Simulation summary

| Crystal | Space group | Case | Functional | Remark | Result | expt. |
|---|---|---|---|---|---|---|
| Mg5ZnO6 | - | (100) film, about 13 Å thick | HSE06@PBE | - | ionization potential 6.47 eV | - |
| LiF | Fm-3m | - | r2SCAN+D4 | - | volume 7.9 Å³/atom | volume = 8.17 Å³/atom (diffraction) |
| HfTa2O6 | P-3m1 | (11-20) surface, 3.6 Å film | PBEsol | - | work function 3.39 eV | - |
| TaMoS3Se | P3m1 | - | r2SCAN+D3(BJ) | - | lattice constant a 3.278 Å; lattice constant c 12.46 Å | - |
| HfZr2Ni3Al3 | Amm2 | (010) facet, film thickness 17.8 Å | PBE | - | work function 3.72 eV | - |
| ZnAs2 | I4122 | - | r²SCAN | - | highest zone-centre vibration of the computed cell 266.0 cm⁻¹ | - |
| PbSn2SSe2 | P-3m1 | (10-10) facet, film thickness 3.6 Å | PET-OMat-S (machine-learned potential) | - | surface energy 0.35 J/m2 | - |
| ordered GeS0.4Te0.6 | Cm | (010) facet, film thickness 8.0 Å | rSCAN | doubtful: it includes the strain energy of another functional's geometry | surface energy 0.16 J/m2 | - |
| gray antimony (Sb) | - | (11-20) facet, film thickness 13.0 Å | PET-MAD-S 1.6 (machine-learned potential) | - | surface energy 0.50 J/m2 | - |
| Al2NP | P3m1 | (11-20) surface, 3.5 Å film | HSE06 | - | electron affinity 2.78 eV | - |
| RbTlTe | Pnma | (010) facet, film thickness 10.2 Å | BLYP+D3(BJ) | - | ionization potential 3.21 eV | - |
| GeSi11 | P3m1 | aluminum dopant on a silicon site (AlSi) (site 3 of 11), site fraction 1/44 | PBEsol | - | lattice constant a 3.847 Å; lattice constant c 19.13 Å; mean distance from the doped site to its 4 nearest neighbours 2.422 Å; change in volume per atom 0.477 % | - |